## Y2Sc2GaN5 (space group R3m), neutral N self-interstitial, 30-atom cell, chemical potentials of the pure elements
r²SCAN+D3(BJ) results
formation energy: 2.31 eV

## Ta3Mo3C4(110) surface (space group P4mm), 6.6 Å thick layer
r²SCAN+SOC results
density of states within about 0.2 eV of the Fermi level: 0.492 states/eV per atom

## Y2RuCo (space group P4/mmm)
vdW-DF-C09 results
density of states within about 0.4 eV of the Fermi level: 0.927 states/eV per atom

## wolframite-type scandium niobate (space group P2/c)
r²SCAN+rVV10 results
calculated widest gap near the Fermi level: 3.993 eV
calculated gap between filled and empty levels: 3.993 eV
observed: band gap 4.8 eV (monoclinic wolframite-type, powder, UV-vis diffuse reflectance)

## SrOs2O6(10-11) surface (space group P-31m), 6.8 Å thick layer
MACE-MPA-0+D3(BJ) (machine-learned potential) results
surface energy: 1.03 J/m2

## ZrAgZn2(110) surface (space group Fm-3m), 11.3 Å thick layer
hybrid DFT (HSE06) results
remark: doubtful: it includes the strain energy of another functional's geometry
surface energy: 1.39 J/m2

## BaPd2SnSb (space group P21/m)
r²SCAN+SOC results
calculated band gap: 0.00 eV

## Rb4IrO4 (space group C2/m)
MACE-MPA-0+D3(BJ) (machine-learned potential) results
lowest optical phonon at the zone centre (negative if imaginary): 72.87 cm⁻¹